Calculated properties

Compound & Symmetry & Case & Method & Remark & Result & experiment \\
\hline
rhombohedral MgCdSe2 (11-20) surface & R3m & slab thickness = 10.8 Å & PBE+D3(BJ) & - & computed smallest direct gap 1.873 eV & - \\
rhombohedral ScInGaAlO6 & R3 & neutral In antisite on the Al site (In_Al), periodic cell with 40 atoms & DFT (PBEsol) & - & mean outward shift of the defect site's first shell of neighbours 0.167 Å; largest shift of a host atom 0.218 Å & - \\
monoclinic Ge2BiSbTe5 (010) surface & Cm & slab thickness = 9.3 Å & DFT (PBE) & - & electron affinity 4.49 eV & - \\
ScSb3Se2Te4 & - & nanosheet & DFT (PBE) & doubtful & ionization potential 4.84 eV & - \\
D8₈ Mn5Si3 & - & - & WC & - & density of states within about 0.4 eV of the Fermi level 1.003 states/eV per atom; spin polarisation near the Fermi level 2.35 %; largest spin moment on one atom 2.596 μB & ordered moment = 2.3 μB (for Mn, the largest of the sites' moments) \\
orthorhombic Y2Re2AlSb (010) surface & Amm2 & slab thickness = 4.2 Å & DFT (PBE) & - & computed band gap 0.00 eV & - \\
orthorhombic Na2MnCl4 (010) surface & Pbam & slab thickness = 12.0 Å & revPBE & - & computed band gap 2.39 eV & - \\
orthorhombic K2TaNbO6 & Pmm2 & Ta-site Hf (Hf_Ta), 1 out of 4 & DFT (PBE) & doubtful & substitution energy 0.38 eV & - \\
Ga3Sc2AlP5N & P31m & - & DFT (PBEsol) & doubtful: the gap is so narrow that the bands may be inverted & mean electron mass 0.11 electron masses & - \\
orthorhombic Zr2TaNbN4 & Pmm2 & Nb-site Bi (Bi_Nb), 1 out of 4 & DFT (r2SCAN) & - & substitution energy 6.69 eV & - \\
Pb4SnS5 & R-3m & (11-20) surface, 6.3 Å film & PET-OMat-S (machine-learned potential) & - & surface energy 0.48 J/m² & - \\
tetragonal Ba3In2O6 (101) surface & I4/mmm & slab thickness = 8.2 Å & DFT (PBE) & - & ionization potential 4.21 eV & - \\
SnPtSe4 & P-3m1 & Sb substituting for Sn, 1 in 4 & vdW-DF-C09 & doubtful: it includes the strain energy of another functional's geometry & substitution energy 0.72 eV & - \\
cubic Li3MgAg4 & Im-3m & - & DFT (PBEsol) & doubtful: it includes the strain energy of another functional's geometry & energy of mixing from MgAg and LiAg in the Pm-3m structure 7.367 meV/atom & - \\
triclinic Y2AlGa3N6 & P1 & - & DFT (PBEsol) & - & energy of formation -1.08 eV per atom & - \\
rhombohedral InAl2GaO6 & R3 & - & MACE-MPA-0+D3(BJ) (machine-learned potential) & - & volume 9.8 Å³ per atom & - \\
trigonal Ga5AlP6 & P3m1 & neutral Ga-site vacancy (V_Ga) (site 1 of 5), periodic cell with 48 atoms & DFT-LDA & - & computed widest gap near the Fermi level 0.794 eV; computed gap between filled and empty levels 0.000 eV & - \\
monoclinic MoReSe4 & Cm & nanosheet, 1-layer-thick film & DFT (r2SCAN) & doubtful: it includes the strain energy of another functional's geometry & energy of formation -0.43 eV per atom & - \\
PdCoO2 delafossite & - & - & PET-OMAD-S (machine-learned potential) & - & volume 10.1 Å³ per atom & - \\
BiSbSeTe2 & - & neutral Sb-site vacancy (V_Sb) (next to 2 Se and 4 Te) in a sheet, 20-atom simulation cell, with respect to the elemental phases & DFT (PBE) & doubtful & defect formation energy 1.56 eV & - \\
monoclinic InAlS3 & Cm & nanosheet, 1-layer-thick film & hybrid DFT (HSE06) & doubtful & ionization potential 7.10 eV & - \\
orthorhombic HfVO4 (010) surface & Cmmm & slab thickness = 6.6 Å & DFT (r2SCAN) & - & electron affinity 5.23 eV & - \\
Hf3SnSe2S6 & - & neutral Se antisite on the S site (Se_S) (next to 2 Hf and 1 Sn) in a sheet, periodic cell with 36 atoms & DFT (PBEsol) & - & electron affinity 6.14 eV & - \\
monoclinic WMoO6 & P21 & W-site Ta (Ta_W), 1 out of 4 & DFT (PBEsol) & - & computed widest gap near the Fermi level 1.380 eV; computed gap between filled and empty levels 0.000 eV & - \\